| formula | space group | system | method | remark | result | experiment |
|---|---|---|---|---|---|---|
| SiP2O7 | P63/m | +3% biaxial strain in the (0001) plane, other dimensions held | PBEsol | - | mean distance to the nearest neighbour 1.554 Å; shortest distance from O to its first shell of neighbours 1.523 Å; longest distance from O to its first shell of neighbours 1.577 Å | - |
| rhombohedral SrAg$_{4}$AsBi | R3m, No. 160 | in the SrAg$_{4}$SbBi lattice | PBE | - | density of states within about 0.2 eV of the Fermi level 0.170 states/eV per atom | - |
| AuCu3-type YSn$_{3}$ | - | uniaxial strain ε = -1.2% along [111] | r2SCAN | - | mean Fermi velocity 7.581 10⁵ m/s; energy relative to the unstrained cell 0.842 meV/atom; uniaxial stress, positive in tension -0.809 GPa | - |
| orthorhombic MnSeO$_{4}$ | Ama2, No. 40 | - | rev-vdW-DF2 | - | volume 13.0 Å³ per atom | MnSeO4 (Pnma): volume = 13.39 Å³/atom (diffraction) |
| monoclinic ordered Hf$_{0.5}$Zr$_{0.5}$N | C2/m, No. 12 | +1.2% [100]/[010] shear strain | PBE | - | density of states within about 0.2 eV of the Fermi level 0.253 states/eV per atom; energy relative to the unstrained cell 0.701 meV/atom; shear stress 1.575 GPa | - |
| trigonal ordered Ge$_{0.25}$Si$_{0.75}$O$_{2}$ | P3, No. 143 | uniaxial strain ε = -0.8% along [0001] | LDA | - | mean electron effective mass 1.38 electron masses | - |
| orthorhombic Li$_{2}$TaNbO$_{6}$ | Pmm2, No. 25 | - | PBE | - | volume 12.7 Å³ per atom | - |
| cubic NaHg$_{2}$ | Fd-3m, No. 227 | - | PBEsol | - | density 9.336 g/cm³; mean distance to the nearest neighbour 3.160 Å; lattice constant a 8.451 Å; mean distance from the Hg site to its 6 nearest neighbours 2.988 Å | NaHg2 (modified AlB2 type, P6/mmm): density = 9.94 g/cm³ |
| GeNBr | - | 2D form, in the TiNBr lattice | HSE06 | - | electron affinity 5.02 eV | - |
| BaAl2ZrO6 | I-42m | - | SevenNet-l3i5 (machine-learned potential) | - | formation energy -2.86 eV per atom | - |
| trigonal PtAuSn$_{2}$ | P-3m1, No. 164 | - | PBE | - | volume 22.2 Å³ per atom | - |
| cubic PdAl$_{2}$ | Fm-3m, No. 225 | - | r2SCAN | without LO-TO splitting | highest zone-center phonon frequency 282 cm⁻¹ | - |
| monoclinic GaAl$_{2}$N$_{3}$ | Cm, No. 8 | uniaxial strain ε = -1.2% along [100] | GLLB-SC | - | mean electron effective mass 0.28 electron masses | - |
| orthorhombic GeSc$_{2}$Se$_{2}$Te$_{2}$ | Imm2, No. 44 | - | PBE | - | computed band gap 0.21 eV | - |
| orthorhombic TiSi$_{2}$O$_{6}$ | C222, No. 21 | (001)-plane biaxial strain: -1% | PBE | - | energy relative to the unstrained cell 1.217 meV/atom; mean in-plane stress, positive in tension -1.086 GPa | - |
| trigonal VWTaC$_{3}$ | P3m1, No. 156 | - | PET-OMAD-S (machine-learned potential) | - | shear modulus (Hill average) 153.9 GPa; Young's modulus (Hill average) 397.4 GPa; elastic constant C11 515.0 GPa; elastic constant C12 193.1 GPa; elastic constant C13 246.4 GPa; elastic constant C33 452.4 GPa | - |
| AuInSTe | R3m | at 3 GPa | PBE | doubtful: the average over energy may be far from the value at the Fermi level itself, and can even change the other way | density of states within about 0.2 eV of the Fermi level 0.080 states/eV per atom | - |
| cubic IrIn$_{6}$Si$_{2}$O$_{8}$ | Fm-3m, No. 225 | (001)-plane biaxial strain: -3.6% | SevenNet-0 (machine-learned potential) | - | volume 15.2 Å³ per atom | - |
| tetragonal GdRu$_{2}$Ge$_{2}$ | I4/mmm, No. 139 | in the GdRu$_{2}$Si$_{2}$ lattice | LDA | - | net magnetic moment 1.41 μB per atom | unstrained GdRu2Ge2 (I4/mmm): saturation moment per atom = 1.4 μB (in a saturating field, 2 K, vibrating-sample magnetometry) |
| LiCoOSe | R3m | - | PBE+U | - | mean electron effective mass 2.25 electron masses | - |
| cubic Sr$_{2}$ZnWO$_{6}$ | Fm-3m, No. 225 | pressurized to 8 GPa | rev-vdW-DF2 | - | volume 12.1 Å³ per atom | Sr2ZnWO6 (Fm-3m) at ambient pressure: volume = 12.59 Å³/atom (diffraction) |
| trigonal ZrReSe$_{3}$Te | P3m1, No. 156 | pressurized to 6 GPa | r2SCAN+rVV10 | - | density of states within about 0.2 eV of the Fermi level 0.620 states/eV per atom | - |
| monoclinic ordered In$_{2}$S$_{2.5}$Se$_{0.5}$ | C2, No. 5 | uniaxial strain ε = -0.5% along [100] | LDA | - | lowest optical phonon at the zone centre (negative if imaginary) 58.90 cm⁻¹ | - |
| trigonal ordered Ge$_{0.75}$Si$_{0.25}$ | P3m1, No. 156 | uniaxial strain ε = +2.4% along [11-20] | GFN1-xTB (tight binding) | - | energy relative to the unstrained cell 3.702 meV/atom; uniaxial stress, positive in tension 2.079 GPa | - |